First-principles data

Calculations on Hf₄AlN₃ [P6₃/mmc, #194] with r2SCAN, from the Fermi surface yield a mean plasma frequency of 3.03 eV.
With r2SCAN+D3, we obtain for KSb₄F₁₃ [I4/m, #87] a volume of 15 Å³ per atom. As measured, it has a volume of 16.42 Å³/atom (diffraction).
Calculations on Zr₂NaSe₃ [P6̄m2, #187] with anisotropic Eliashberg theory in PBEsol yield a superconducting temperature by anisotropic Eliashberg theory of 1.0 K.
With time-dependent r2SCAN, we obtain for Al₃MoB₈ [R3̄m, #166] a main peak of electron energy loss by TDDFT of 22.9 eV.